HSE06 gives KSbTe2 [R-3m] a computed band-gap energy of 1.21 eV.
r2SCAN gives CaS (calcium sulfide) [P6₃/mmc, no. 194] a magnetization M of 0.00 Bohr magnetons per atom.
r2SCAN+U gives CsLiNi₁₂Sb₂O₁₈ [P1, no. 1] a bulk modulus K of 93 GPa.
r2SCAN predicts that the intermetallic Ta₂Co₃Rh₃(110) surface [Im-3m, no. 229] has a surface energy of 2.64 J/m2.
r2SCAN+rVV10 gives CsAuSn₁₅Te₁₅ (cesium gold tin telluride) [P1, no. 1] a ΔH_f of -0.29 eV/atom.
r2SCAN+D4 gives Sc₄Se₃SCl₄ [P2₁/m, no. 11] a density ρ of 3.33 g/cc and a formation energy ΔE_cp relative to the most competing phases of 10 meV atom⁻¹.
r2SCAN gives NaBaSnTaO₆ [P4/nmm, no. 129] a magnetization M of 0.00 Bohr magnetons per atom.
r2SCAN predicts that a (12-1)-oriented surface of Ca₂AgTaO₆ (calcium silver tantalum oxide) [P2₁/m, no. 11] has a surface energy of 1.04 J/m2.
r2SCAN+D4 gives LaSb₃S₆ [Pc, no. 7] a ΔH_f of -0.83 eV/atom.
r2SCAN predicts that ZrW₂B₃ (zirconium tungsten boride) [Cmcm, no. 63] has a bulk modulus K of 293 GPa.
r2SCAN+rVV10 predicts that the (001) surface of Er2RhSi2B [Fddd] has a workfunction of 2.51 eV.
r2SCAN gives MnHfTe [P4/nmm] a ΔH_f of -0.45 eV/atom.
the study of a defect (r2SCAN+rVV10, against HSE06's band edges) predicts that the v_O defect in Ba₅Si₄O₈Cl₁₀ [P-3m1, no. 164] has a formation energy of the defect with the Fermi level at mid-gap, under growth conditions that favour it of 1.07 eV.
r2SCAN+rVV10 gives LiAgSiS₃ [P2₁, no. 4] (no spin) a ΔH_f of -0.80 eV/atom.
r2SCAN+rVV10 predicts that intermetallic LuPd [Cmcm, no. 63] has a magnetization M of 0.00 Bohr magnetons per atom.
r2SCAN predicts that the KBa₇V₄O₁₆TeI(31-1) surface [Cm, no. 8] has a surface energy of 0.47 J/m2.
r2SCAN predicts that TiGeO₄ [Cmmm, no. 65] has a bulk modulus K of 241 GPa.
HSE06 gives InS (indium sulfide) [R3m, no. 160] a computed smallest direct band-gap energy E_g,dir of 1.66 eV and a computed energy gap including spin-orbit interaction of 1.66 eV. Measurements on InS (Pnnm) find a smallest direct gap of 2.44 eV (single crystal, 300 K, optical measurements). Measurements on InS (orthorhombic, Pnnm) find a band gap of 2.11 eV (single crystal, 10 K, optical absorption).
r2SCAN predicts that the (100) surface of Cd2Nb2O7 [Ima2] has a surface energy of 1.13 J/m2.
r2SCAN+U gives Ba₄Mn₄MoO₃(PO₄)(P₂O₇)₃ [P1, no. 1] (remark: the magnetic order is undecided) a magnetic polarization J of 0.18 T and a magnetic energy difference ΔE = E_other − E_FM (lowest-energy other order) of -12 meV per magnetic atom.
r2SCAN gives La2LuGa4AlO12 [Ibca] a mean atomic volume of 12.0 A^3/atom.
r2SCAN predicts that NiTi9O15 [P-1] has a shear modulus of elasticity of 87 GPa and an E-modulus of 232 GPa.
r2SCAN gives NaNb₂O₅ (sodium niobium oxide) [Cmcm, no. 63] a magnetization M of 0.00 Bohr magnetons per atom.
PBEsol predicts that Fe₈Co₁₆Sn₇B (iron cobalt tin boride) [Fm-3m, no. 225] has a bulk modulus K of 189 GPa.
r2SCAN predicts that the Heusler Co₂NbAl(331) surface [Fm-3m, no. 225] has a surface energy of 2.87 J/m2.
r2SCAN gives L12 NbCo3 [Pm-3m] a bulk modulus K of 236 GPa.
r2SCAN predicts that SnSi₂O₆ [C2, no. 5] has a density ρ of 3.56 g/cc, a formation energy ΔE_cp relative to the most competing phases of 147 meV atom⁻¹ and an E_coh per atom of 5.78 eV/atom.
derived from a search for surface states (r2SCAN+rVV10) gives MgZnBe₂Te₄ (magnesium zinc beryllium telluride) [C222₁, no. 20] (remark: may differ on a face or cut of like energy) a surface-to-bulk band gap ratio (semilocal DFT) of 100 %.
r2SCAN+rVV10 gives Tl2TiO5 [Pnma] a shear modulus of elasticity of 43 GPa and an E-modulus of 116 GPa.
r2SCAN predicts that intermetallic MoRu₃ [P-6m2, no. 187] has a density ρ of 11.82 g/cc, a formation energy ΔE_cp relative to the most competing phases of 108 meV atom⁻¹, an E_coh per atom of 6.07 eV/atom and a DOS at E_F of 0.97 per eV per atom.
r2SCAN+rVV10 gives Nb₃V₂Ge₃C [P6₃/mcm, no. 193] a magnetization M of 0.00 Bohr magnetons per atom.
r2SCAN predicts that U₃Hf₅C₈ (uranium hafnium carbide) [C2/m, no. 12] (remark: the magnetic order is undecided) has a maximum local moment m_max of 0.84 μB, a magnetic polarization J of 0.00 T, an unsigned degree of spin polarisation at E_F of 0.00 % and a magnetic energy difference ΔE = E_other − E_FM (lowest-energy other order) of -16 meV per magnetic atom.